{"compound": "AlPS4", "space_group": "I222, No. 23", "system": "+1.6% (001) biaxial strain", "method": "HSE06", "computed bandgap energy [eV]": 3.49}
{"compound": "Li5CdAg6Sn4", "space_group": "Fmm2", "system": "-2% uniaxial strain along [001]", "method": "PW91", "computed bandgap energy [eV]": 0.00}
{"compound": "ordered Al0.75In0.25P", "space_group": "P-43m, No. 215", "system": "chemically ordered, P-43m", "method": "PBE", "computed bandgap energy [eV]": 1.79}
{"compound": "orthorhombic perovskite KNbO3", "system": "uniaxial strain ε = +1% along [100]", "method": "GW (G₀W₀@LDA)", "computed bandgap energy [eV]": 3.60}
{"compound": "IrCu2Al", "space_group": "R3m, No. 160", "system": "under 5 GPa", "method": "PBEsol", "computed bandgap energy [eV]": 0.00}
{"compound": "KAgCl2", "space_group": "P-3m1, No. 164", "method": "PBEsol", "computed bandgap energy [eV]": 2.49}
{"compound": "alpha-GaN", "method": "HSE06", "computed bandgap energy [eV]": 3.04, "observed": "band gap 3.36 eV (300 K, direct)"}
{"compound": "β-Si3N4", "system": "+3.6% uniaxial deformation along [1-100], cell otherwise fixed", "method": "r²SCAN", "computed bandgap energy [eV]": 4.95, "observed": "unstrained Si3N4 (amorphous): band gap 5.0 eV (298 K)"}
{"compound": "ordered Li4Si0.5Ge0.5O4", "space_group": "Amm2, No. 38", "system": "uniaxial strain ε = +0.5% along [010]", "method": "HSE06", "computed bandgap energy [eV]": 6.29}
{"compound": "SbBO3", "space_group": "P21/m", "method": "HSE06@PBE", "computed bandgap energy [eV]": 4.82}
{"compound": "Ga2AlN3", "space_group": "P3m1, No. 156", "system": "P3m1 ordered phase, 33% dissimilar pairs", "method": "HSE06", "computed bandgap energy [eV]": 3.76, "observed": "Ga2AlN3 (alloy, P63mc): band gap 4.09 eV (film, photoluminescence peak)"}
{"compound": "tetragonal TlS", "space_group": "I4/mcm, No. 140", "system": "under 2 GPa", "method": "r²SCAN", "computed bandgap energy [eV]": 0.53, "observed": "TlS (I4/mcm) at ambient pressure: band gap 0.94 eV (thermal gap from electrical transport)"}
{"compound": "Cr3Si-type V3Ge", "system": "-4.5% (001) biaxial strain", "method": "r2SCAN+rVV10", "computed bandgap energy [eV]": 0.00, "observed": "unstrained V3Ge (Pm-3n): band gap 0 eV (a metal, no gap)"}
{"compound": "In3Ga2As5", "space_group": "R3m", "system": "-0.8% biaxial strain in the (11-20) plane", "method": "LDA", "computed bandgap energy [eV]": 0.00}
{"compound": "Ba3PbMn4O12", "space_group": "P-3m1, No. 164", "method": "HSE06", "remark": "not the ground state", "computed bandgap energy [eV]": 1.95}
{"compound": "NbMoN2", "space_group": "P-3m1", "system": "+4.5% shear strain between [1-100] and [0001]", "method": "TPSS", "computed bandgap energy [eV]": 0.00}
{"compound": "MnP-type PdSi", "system": "-0.75% (001) biaxial strain", "method": "rev-vdW-DF2", "computed bandgap energy [eV]": 0.00, "observed": "unstrained PdSi (B31, Pnma): band gap 0 eV (a metal, no gap)"}
{"compound": "alpha-SnSe", "space_group": "Pnma", "system": "+1.2% shear strain between [001] and [100]", "method": "HSE06@PBE", "remark": "doubtful: the step to a band edge, which was taken from another method's bands, may not hold here", "computed bandgap energy [eV]": 1.25, "observed": "unstrained SnSe (orthorhombic Pnma layered): band gap 0.83 eV (295 K, near-infrared absorption spectroscopy)"}
{"compound": "MoFe", "space_group": "Cmme, No. 67", "system": "+2% uniaxial deformation along [100], cell otherwise fixed", "method": "PBE", "computed bandgap energy [eV]": 0.00}
{"compound": "ordered Sc0.5Al0.5N", "space_group": "P4/mmm, No. 123", "system": "+0.8% (100) biaxial strain", "method": "AM05", "computed bandgap energy [eV]": 0.57}
{"compound": "RbI", "space_group": "P6_3/mmc, No. 194", "system": "pressure: 1 GPa, input structure: P63/mmc", "method": "B3LYP", "computed bandgap energy [eV]": 5.19, "observed": "RbI (rocksalt, Fm-3m) at ambient pressure: band gap 6.1 eV"}
{"compound": "ordered Hg0.5Zn0.5S0.5Se0.5", "space_group": "R3m, No. 160", "method": "PBEsol", "computed bandgap energy [eV]": 0.17}
{"compound": "ordered Ta1.5Nb0.5O5", "space_group": "Pm, No. 6", "system": "+2.4% (001) biaxial strain", "method": "LDA", "computed bandgap energy [eV]": 2.75}
{"compound": "TlGaSeTe", "space_group": "C2, No. 5", "method": "GLLB-SC", "remark": "doubtful: the k-points may have missed a band edge, or a crossing of bands", "computed bandgap energy [eV]": 0.45}